NbHfSi₂C₄ (space group #6), m/n superlattice, m = 1, n = 1 / PBEsol / density of states within about 0.4 eV of the Fermi energy 0.293 states/eV per atom
Cr-In compound Cr₄In (space group #87) / r2SCAN (remark: not the ground state; doubtful) / formation energy per atom 0.49 eV per atom
ZrRb₂I₃Br₃ (space group #160), m/n superlattice, m = 1, n = 1 / PBEsol / orientationally averaged effective hole mass (harmonic average) 0.671 m_0
Ti3Pt (space group Pm-3n) / v2-sregTM / density of states within about 0.4 eV of the Fermi energy 1.232 states/eV per atom
Ta-Rh-Co-Cd compound TaRhCoCd (space group #119) / MS-B86bl / density of states within about 0.4 eV of the Fermi energy 0.443 states/eV per atom
La-Co-Ni-Pt compound La₂Co₂NiPt (space group #51), m/n superlattice, m = 1, n = 1 / PET-OMat-S (machine-learned potential) / formation energy per atom -0.37 eV per atom
Zr-Cd-In compound Zr₆CdIn (space group #210), m/n superlattice, m = 2, n = 2 / r2SCAN / theoretical density 7.216 g/cm³ / mean nearest-neighbour distance 2.897 Å / cell parameter a 11.26 Å / In–neighbour distance averaged over the 12 closest atoms 3.152 Å / Cd–neighbour distance averaged over the 12 closest atoms 3.141 Å
Te₂Se, isolated sheet, bilayer, 0° twist, Te atop Te / HSE06+D3 (remark: doubtful: a label or description may not fit the structure that was computed) / calculated lowest direct band-gap energy E_dir 1.047 eV / bilayer binding energy 0.239 J/m^2
Ir-Rh-Al compound IrRh₂Al₃ (space group #123) / r2SCAN / density of states within about 0.4 eV of the Fermi energy 0.298 states/eV per atom
niobium molybdenum sulfide (NbMoS₄) (space group #166), m/n superlattice, m = 2, n = 2 / r2SCAN+D3(BJ) / formation energy per atom -0.99 eV per atom
Pt4NiCu3 (space group P4/mmm) / HSE06 (remark: doubtful: it includes the strain energy of another functional's geometry) / formation energy per atom -0.22 eV per atom
Co₂Fe₄SiGe (space group #115), m/n superlattice, m = 1, n = 1 / PBEsol / formation energy per atom -0.32 eV per atom
MgZnC (space group P4/nmm), 1 + 1 superlattice / HSE06 / formation energy per atom 0.42 eV per atom
magnesium cadmium telluride (MgCdTe₂) (space group #59), m/n superlattice, m = 4, n = 4 / r2SCAN / mean atomic volume 27.3 Å3/atom
RbCsH₂Te₂ (space group #11), m/n superlattice, m = 2, n = 2 / LDA / electron effective mass m* 0.30 m_0
L12 Pt₃Fe (space group #221) / PBEsol (remark: not the ground state) / formation energy per atom -0.18 eV per atom [expt.: formation enthalpy -82.78 kJ/mol (high-temperature direct synthesis calorimetry)]
δ-SnAu / WC / mean atomic volume 23.0 Å3/atom [expt.: volume 22.35 Å³/atom (diffraction)]
Ta-Nb compound TaNb (space group #166) / r2SCAN-L / density of states within about 0.4 eV of the Fermi energy 0.958 states/eV per atom
Ba2AgAuIn (space group Pmmn), 2 + 2 superlattice / r2SCAN / mean atomic volume 31.2 Å3/atom
Ru-W-Co compound RuWCo₂ (space group #10), m/n superlattice, m = 4, n = 4 / PBEsol / mean atomic volume 12.2 Å3/atom
GaAlZnLaGe (space group #99), m/n superlattice, m = 1, n = 1 / LDA (remark: doubtful: it includes the strain energy of another functional's geometry) / formation energy per atom -0.48 eV per atom
Ti3Hf (space group P63/mmc) / SCAN / density of states within about 0.4 eV of the Fermi energy 1.139 states/eV per atom
lanthanum yttrium aluminum oxide (LaYAl₂O₆) (space group #123), m/n superlattice, m = 2, n = 2 / PBEsol / photon energy at which the absorption coefficient reaches 10 μm⁻¹ 4.639 eV / reflectivity at 589 nm 15.02 % / refractive index at 589 nm 2.265 / imaginary part of the refractive index at 589 nm 0.000 / refractive index at 193 nm 2.587 / imaginary part of the refractive index at 193 nm 1.100
CoTeS (space group #31) / PBEsol / density of states within about 0.4 eV of the Fermi energy 0.734 states/eV per atom / electron spin polarization in an energy window around E_F 0.40 % / maximum local spin moment 0.203 μB
W-Ir-Pt-Ag compound W₄Ir₂PtAg (space group #25) / PBEsol / mean atomic volume 15.0 Å3/atom
chromium arsenide (Cr₂As) (space group #225) / PBEsol+SOC (remark: not the ground state) / magnetic moment 1.32 μ_B/atom
Ti-Tc-Ni-Al compound TiTcNiAl (space group #216) / PET-OMat-S (machine-learned potential) / mean atomic volume 13.6 Å3/atom
HfZrGe2 (space group Pmc21), 2 + 2 superlattice / r2SCAN+D3(BJ) / calculated band-gap energy 0.00 eV
Mg-Cd-Co-Cu compound Mg₂Cd₂CoCu₃ (space group #99), m/n superlattice, m = 1, n = 1 / LDA / magnetic moment 0.08 μ_B/atom
Ru-Co-Cu-Ga compound RuCoCuGa (space group #99) / LDA / density of states within about 0.4 eV of the Fermi energy 1.133 states/eV per atom / electron spin polarization in an energy window around E_F -34.04 % / maximum local spin moment 1.067 μB
KRbBr2F2 (space group Cmme), 2 + 2 superlattice / r2SCAN / mean atomic volume 25.3 Å3/atom
WRh2 (space group Cmcm) / PBEsol+DMFT / maximum long-time d-shell magnetic moment in the paramagnetic phase 0.046 μB / max. d-shell μ_inst 1.273 μB / quasi-particle mass in units of the bare band mass 1.092